Within r²SCAN+D4, NH₄PCl₄ (P1̄) is found to have a volume of 19.2 Å³ per atom.
Within r²SCAN+U+rVV10, manganese antimonate (P3̄1m) is found to have a volume of 12.1 Å³ per atom. Measurements on it find a volume of 12.16 Å³/atom (298 K, diffraction).
Nb₇B₆C₃ (Cmmm) was studied in PBE, where its volume equals 10.6 Å³ per atom. Measurements on it find a volume of 10.53 Å³/atom (diffraction).
Within r2SCAN, Mg₃Au (Pm3̄m) is found to have a volume of 19.5 Å³ per atom. When Mg3Au (P-3c1) is measured, the volume is 19.96 Å³/atom (diffraction).